Calculated properties

When the (0001) face of In2TeO6 (indium tellurate) in P312, #149 is calculated with r2SCAN, the ionisation energy is 8.12 eV.

We ran r²SCAN+U on Nb7V2O10 in P4/mmm, #123 and found that its bulk elastic modulus is 235 GPa.

We ran Boltzmann equation in PET-MAD, on a structure that the potential relaxed and DFT didn't on Ag2BeSiS4 in I-42m, #121 (temperature: 300) and found that its Tr(κL)/3 at 300 K (BTE, ML interatomic potential) is 2.43 W m⁻¹ K⁻¹, its κL along the highest-κL direction (BTE, MLIP, 300 K) is 3.06 W m⁻¹ K⁻¹, its κL along the lowest-κ direction at 300 K (MLIP, BTE) is 1.17 W m⁻¹ K⁻¹, its κph anisotropy ratio (max/min, 300 K, MLFF + BTE) is 2.61, its average isotopically pure lattice thermal conductivity at 300 K (BTE, machine-learning potential) is 2.44 W m⁻¹ K⁻¹ and its average phonon linewidth as a percentage of frequency at 300 K from a BTE calculation with a machine learning potential (MLP) is 6.63 %.

When VBeSi in P6_3/mmc, #194 is calculated with r2SCAN, the mean atomic volume is 11.3 A^3/atom.

When Li2Sr5Ca10Si4S18 in R-3m, #166 is calculated with r²SCAN+rVV10, the energy relative to competing phases is 55 meV atom⁻¹.

When the (100) face of HgZnBe2Te4 in I-4, #82 is calculated with r²SCAN+rVV10, the surface formation energy is 0.63 J/m².

When LiCuTe in F-43m, #216 (temperature: 300, mass of: Li, mass: 9.6) is calculated with Boltzmann equation in r²SCAN, with Li's mass set to 9.6, the wave-like tunneling fraction of the lattice thermal conductivity at 300 K from the Boltzmann transport equation in r2SCAN with the mass of one element altered is 2.59 %, the 4-phonon to total scattering rate ratio τ_4ph⁻¹/τ_tot⁻¹ for heat-carrying modes with one element's mass rescaled (phonon BTE, r2SCAN, 300 K) is 15.7 %, the phonon mean free path at 50% cumulative lattice thermal conductivity at 300 K (BTE, r2SCAN, one element's mass changed) is 17.9 nm, the lattice thermal conductivity along the a axis at 300 K from the Boltzmann transport equation in r2SCAN with the atomic mass of one element changed is 4.43 W m⁻¹ K⁻¹, the b-direction κph at 300 K from the Peierls–Boltzmann equation at the r²SCAN level, with one element assigned a different atomic mass is 4.43 W m⁻¹ K⁻¹ and the phonon thermal conductivity in the c direction at 300 K from the BTE with r2SCAN force constants and one element assigned a different mass is 4.43 W m⁻¹ K⁻¹.

We ran r2SCAN on RbNbO3 (rubidium niobate) in Cc, #9 and found that its ion-clamped dielectric constant is 4.39, its min. optical phonon freq. (Γ point) is 29 cm⁻¹, its highest optical phonon frequency for q → 0 including the nonanalytic term is 843 cm⁻¹ and its average frequency ω_avg of the polar lattice vibrations is 128 cm⁻¹.

When Re4Co3Ru in P-6m2 is calculated with r2SCAN, the largest local moment is 1.46 μB, the magnetization is 0.00 T, the Fermi-level spin polarization magnitude is 0.00 % and the energy of the lowest non-ferromagnetic order relative to the ferromagnetic state is -12 meV per magnetic atom.

When the (113) face of Ni2V8O15 in C2/c, #15 is calculated with r2SCAN, the work function Φ is 4.11 eV.

As measured, CdS (P63mc) has a thermal conductivity of 20 W/(m K) (along c, 300 K). When CdS in R3m (temperature: 300) is calculated with r2SCAN, the lattice thermal conductivity along the c axis at 300 K (BTE, r2SCAN) is 10.30 W m⁻¹ K⁻¹ and the lattice thermal conductivity enhancement on isotopic purification at 300 K (r2SCAN) is 4.2 %.

When the (100) surface of Mn3Fe in Pmmm is calculated with r2SCAN, the surface formation energy is 1.79 J/m².

We ran r²SCAN+rVV10 on SiS2F12 in R-3, #148 and found that its total magnetic moment per atom is 0.00 μB per atom.

We ran r2SCAN on Na4Ag3Al10Si4 in I4/mmm, #139 and found that its mean atomic volume is 19.7 A^3/atom.

We ran Boltzmann equation in r²SCAN, with Y's mass set to 175 on Y2CF2 in P63mc (temperature: 300, mass of: Y, mass: 175.0) and found that its wave-like tunneling fraction of the lattice thermal conductivity at 300 K from the Boltzmann transport equation in r2SCAN with the mass of one element altered is 4.23 %, its 4-phonon to total scattering rate ratio τ_4ph⁻¹/τ_tot⁻¹ for heat-carrying modes with one element's mass rescaled (phonon BTE, r2SCAN, 300 K) is 8.1 %, its phonon mean free path at 50% cumulative lattice thermal conductivity at 300 K (BTE, r2SCAN, one element's mass changed) is 14.1 nm, its lattice thermal conductivity along the a axis at 300 K from the Boltzmann transport equation in r2SCAN with the atomic mass of one element changed is 6.78 W m⁻¹ K⁻¹, its b-direction κph at 300 K from the Peierls–Boltzmann equation at the r²SCAN level, with one element assigned a different atomic mass is 6.78 W m⁻¹ K⁻¹ and its phonon thermal conductivity in the c direction at 300 K from the BTE with r2SCAN force constants and one element assigned a different mass is 1.86 W m⁻¹ K⁻¹.

When the (101) face of orthorhombic-II hafnium(IV) oxide is calculated with r2SCAN, the surface formation energy is 1.42 J/m².

When Na4Li2Fe3(PO4)4 in P-1, #2 is calculated with r²SCAN+U, with HSE06's ε∞, the static relative permittivity is 14.2.

We ran r²SCAN+U on NiHfO3 in R-3, #148 and found that its bulk elastic modulus is 181 GPa.

We ran r2SCAN on TaNbO4 in C2/m, #12 and found that its total magnetic moment per atom is 0.00 μB per atom.

We ran r²SCAN+DMFT at 600 K with no U on the anions, paramagnetic, at long wavelengths on NiScO3 in P2_1/c, #14 (double counting: following, bands: r2scan, kelvin: 600, wavelength: 633) and found that its long-wavelength refractive index from DMFT is 3.52.

As measured, BaZrO3 (Pm-3m) has a band gap of 5.0 eV (perovskite, powder, optical spectroscopy). When cubic BaZrO3 in Pm-3m is calculated with HSE06, the calculated energy band gap is 4.69 eV.

As measured, Ga2O3 (β, C2/m) has a shear modulus of 88 GPa (single crystal) and a Young's modulus of 261 GPa (single crystal, thin suspended crystal, nanomechanical resonator). When Ga2O3 in Cmc21 is calculated with r2SCAN, the shear modulus μ is 33 GPa and the Young's modulus of elasticity is 85 GPa.

We ran r2SCAN on the (131) surface of LiMn3Ge2Te6 in C2/m and found that its surface formation energy is 0.28 J/m².

When GaAl7N8 in Cm, #8 is calculated with HSE06, the calculated energy band gap is 5.24 eV.